crystal  space group  system  measured  functional  result
trigonal Zn₂LaBaSi₂  P3̄m1  (0001) in-plane biaxial strain of +2%, no out-of-plane cell relaxation  -  HSE06  min. optical phonon freq. at Γ (imag. as negative) 69.09 cm-1
Sr3TaVO8  R3m  -  -  HISS  min. optical phonon freq. at Γ (imag. as negative) -137.0 cm-1
β-zinc molybdenum oxide  -  (100) biaxial strain, ε = -3%  unstrained ZnMoO4 (P-1): volume = 14.27 Å³/atom (diffraction)  HSE06  cell volume per atom 10.6 Å3/atom
monoclinic Al₂In₂N₃P  Cm  -  -  PBEsol  cell volume per atom 15.0 Å3/atom